Calculated properties

crystal  symmetry  case  theory  remark  result  expt.
InHSe  P-1, No. 2  -  DFT (LDA)  doubtful: it relaxed to a cell whose proportions differ from the given one's by over 8%  mean atomic volume 22.3 Å³ per atom  -
MgAu2Ga  P63/mmc, No. 194  -  WC  -  DOS near E_F (about ±0.4 eV) 0.225 states/eV per atom  -
BaMgPH  P3m1  -  TASK  doubtful  conduction-band effective mass 0.51 m_0  -
Y4PdAuPb2  Pm, No. 6  1 + 1 superlattice  SCAN  doubtful: it includes the strain energy of another functional's geometry  ΔH_f -0.97 eV atom⁻¹  -
BaSrAu2As2  P-6m2, No. 187  2 + 2 superlattice  DFT-PBEsol  -  arithmetic mean of the Voigt and Reuss shear moduli 34.70 GPa; aggregate Young's modulus Y (VRH) 87.63 GPa; ν_H 0.263; isotropic aggregate V_P 3.595 km s⁻¹; aggregate shear-wave velocity V_S 2.040 km s⁻¹; Θ_D (elastic) 229.4 K  -
Ir2Pb3  P-3m1, No. 164  -  DFT-r2SCAN  -  mean atomic volume 22.4 Å³ per atom  -
Cu5Pt5InPb  Pmmm  1 + 1 superlattice  SOGGA  doubtful: it includes the strain energy of another functional's geometry  ΔH_f -0.15 eV atom⁻¹  -
SrCaAg2As2  P-3m1  -  PET-OMAD-S (machine-learned potential)  -  compression modulus 55 GPa  -
iron disilicide (FeSi2)  P4/mmm, No. 123  -  DFT-PBEsol  -  mean atomic volume 12.2 Å³ per atom  volume = 12.47 Å³/atom (diffraction)
Hf2Ti2PdCu  Cmm2, No. 35  2 + 2 superlattice  DFT-PBEsol  -  ΔH_f -0.29 eV atom⁻¹  -
Co4NiAg  Amm2, No. 38  -  PET-OMat-S (machine-learned potential)  -  ΔH_f 0.21 eV atom⁻¹  -
V2CSn MAX phase  -  -  DFT-r2SCAN  -  mean atomic volume 13.5 Å³ per atom  -
Fe2CoPt  I4/mmm, No. 139  -  PBEsol+DMFT  -  largest screened d-shell local moment in the paramagnetic phase 2.093 μ_B; largest unscreened (instantaneous) d-shell local moment 2.538 μ_B  -
Au3InBi2  I4/mmm, No. 139  -  DFT-r2SCAN  -  theoretical density 12.52 g/cm^3; mean distance to the closest neighbouring atom 2.855 Å; unit-cell edge length a 4.133 Å; unit cell dimension c 17.45 Å; average distance from Bi to its 6 nearest neighbors 2.929 Å  -
epsilon-titanium monoxide  -  -  DFT-PBEsol  -  DOS near E_F (about ±0.4 eV) 0.265 states/eV per atom  -
HfZrNb4N2  P4mm, No. 99  1 + 1 superlattice  DFT-r2SCAN  -  calculated E_g 0.00 eV  -
RhCo4  C2/m, No. 12  -  DFT-PBEsol  -  net magnetic moment μ 1.45 μB per atom  -
AgAlGaS3Br  Cm, No. 8  1 + 1 superlattice  PET-OMAD-S (machine-learned potential)  -  mean atomic volume 23.1 Å³ per atom  -
In2Se2TeS  Cm  1 + 1 superlattice  DFT-HSE06  -  calculated E_g 0.81 eV  -
SrLiSbTe3  P21/m  -  DFT-HSE06  -  average distance from Sb to its 6 nearest neighbors 3.076 Å  -
Nb2Co3Ru  R-3m, No. 166  -  DFT-PBEsol  -  compression modulus 266 GPa  -
ZnSiSbAs  Pc, No. 7  2 + 2 superlattice  PET-OMat-S (machine-learned potential)  -  arithmetic mean of the Voigt and Reuss shear moduli 32.99 GPa; aggregate Young's modulus Y (VRH) 82.66 GPa; ν_H 0.253; isotropic aggregate V_P 4.560 km s⁻¹; aggregate shear-wave velocity V_S 2.623 km s⁻¹; Θ_D (elastic) 296.1 K  -
MnCoN2  P-4m2  4 + 4 superlattice  DFT (LDA)  doubtful: it includes the strain energy of another functional's geometry  ΔH_f -0.65 eV atom⁻¹  -
AlGaSe3  Pmm2, No. 25  2 + 2 superlattice  DFT-HSE06  -  mean atomic volume 25.6 Å³ per atom  -